Calculations on tetragonal Fr2NaBiH2F4 in I4/mmm with PET-MAD-S 1.6 (machine-learned potential) yield an E_form of -1.87 eV per atom.
Measurements on AgNCO (P21/m) find a highest zone-centre phonon of 2152 cm⁻¹ (powder, FT-IR absorption). Calculations on monoclinic AgNCO in P21/m with rVV10 (remark: without LO-TO splitting) yield a top zone-centre optical mode of 2158 cm⁻¹.
Calculations on tetragonal ZrMoN in P4/nmm with WC yield a DOS within ~0.2 eV of EF of 0.429 states/eV per atom.
With HSE06, we obtain for orthorhombic SiGe in Imm2 a volume of 21.4 Å³ per atom.
Calculations on monoclinic Ag2Al2Se3Te in C2 (-3% biaxial strain in the (001) plane) with PET-OMAD-S (machine-learned potential) yield an energy relative to the unstrained structure of 9.590 meV per atom and a mean in-plane stress σ∥ (positive = tensile) of -1.968 GPa.
With PBEsol, we obtain for tetragonal TaNi6Sn in P4/mmm (+1% biaxial strain in the (110) plane) a volume of 12.3 Å³ per atom.
Experiment gives CO2 (Pa-3) at ambient pressure a volume of 14.82 Å³/atom (150 K, diffraction). With rVV10, we obtain for tetragonal CO2 (carbon dioxide) in P42/mnm (at 6 GPa) a volume of 10.9 Å³ per atom.
With PBEsol, we obtain for Zr2N2Se in P63/mmc (+1% biaxial strain in the (0001) plane) a calculated E_gap of 0.30 eV.
With r²SCAN+D4, we obtain for hexagonal LiBeAs in P63mc a CBM effective mass of 0.39 m0.
Calculations on hexagonal germania (+3% biaxial strain in the (0001) plane, other dimensions held) with SG4 yield an energy relative to the unstrained structure of 4.407 meV per atom and a mean in-plane stress σ∥ (positive = tensile) of 2.034 GPa.
Measurements on unstrained InGaS3 (P61) find a band gap of 2.73 eV (imaging spectroscopic ellipsometry). Calculations on orthorhombic InGaS3 in Cmc21 (-0.75% biaxial strain in the (010) plane) with HSE06+D3 yield a calculated lowest direct band-gap energy E_dir of 3.164 eV, an energy relative to the unstrained structure of 1.175 meV per atom and a mean in-plane stress σ∥ (positive = tensile) of -1.040 GPa.
Calculations on cubic Ba2InPO6 in Fm-3m with HISS+SOC yield a calculated lowest direct band-gap energy E_dir of 3.567 eV.
With PBEsol, we obtain for Ga4Al2AsP5 in Cm a volume of 20.6 Å³ per atom.
Calculations on Rb2ClBr in P4/mmm (on the lattice of Cs2ClBr) with HSE06+BSE yield a binding energy of the lowest Q = 0 exciton of 1.197 eV, a lowest optically allowed excitonic transition energy of 4.081 eV and a n_BSE(589 nm) of 1.696.
With PBEsol, we obtain for rhombohedral BaSb2Al2O7 in R32 a static εr of 9.3.
Calculations on orthorhombic Zr2AuAg in Pmmm with AM05 yield a DOS within ~0.2 eV of EF of 0.996 states/eV per atom and an avg. Fermi velocity vF of 4.524 10⁵ m/s.
With rSCAN, we obtain for hexagonal ZrAl2 (zirconium dialuminide) in P6/mmm a volume of 17.9 Å³ per atom.
Calculations on cubic Ca4Zr3PbO12 in Im-3m with BEEF-vdW yield a CBM effective mass of 0.37 m0.
Calculations on tetragonal BaAl4GeSi2 in P4/mmm with PBEsol yield a volume of 21.0 Å³ per atom.
Calculations on tetragonal Zr3Pd4Sb4 in I-42m with MS1 yield a volume of 22.6 Å³ per atom.
With RPA@r²SCAN, we obtain for rhombohedral GaAlP2 in R3m an E_form of -0.67 eV per atom.
Calculations on PbCdSSe in P63mc with HSE06 yield a calculated lowest direct band-gap energy E_dir of 2.009 eV.
Calculations on monoclinic NbTeS4 in C2/m with r²SCAN+D3(BJ) yield a D_calc of 4.331 g/cm3, an average nearest-neighbour interatomic distance of 2.510 angstrom, a lattice parameter a of 12.93 angstrom, a lattice parameter b of 3.543 angstrom, a unit-cell edge length c of 6.631 angstrom and a lattice angle β of the conventional cell of 118.4 °.
When Pt (Fm-3m) is measured, the volume is 15.09 Å³/atom (diffraction). With GFN1-xTB (tight binding), we obtain for tetragonal Pt (platinum) in I4/mmm a volume of 17.3 Å³ per atom.
With PBEsol+D3(BJ), we obtain for Al4Te4BrClI2 in P1 (remark: doubtful: it includes the strain energy of another functional's geometry) an E_form of -0.70 eV per atom.
With MACE-MPA-0 (machine-learned potential), we obtain for cubic TaCo3S4 in P-43m (remark: not the ground state) a longitudinal sound velocity vl (polycrystalline) of 4.326 km s⁻¹, a shear sound speed (polycrystalline) of 2.353 km s⁻¹ and a Debye temperature ΘD from the average sound velocity of 299.7 K.
With PET-MAD-S 1.6 (machine-learned potential), we obtain for tetragonal Hf2ZrRh in P4/mmm an E_form of -0.47 eV per atom.
Calculations on orthorhombic Si4GeSn3 in Cmm2 with r²SCAN yield a volume of 25.5 Å³ per atom.
Calculations on BeCd2HgTe4 in I-42m with WC yield a calculated E_gap of 0.63 eV.
With HISS, we obtain for tetragonal BeHg3S4 in I-42m (+1% biaxial strain in the (001) plane, other dimensions held) a lowest ω_opt(Γ) (< 0 if imaginary) of 38.18 cm⁻¹.
Calculations on tetragonal TiNb2CN2 in I4mm with LDA yield a calculated E_gap of 0.00 eV.
Calculations on trigonal Cd3Zn5S8 in P3m1 with r²SCAN yield a volume of 21.6 Å³ per atom.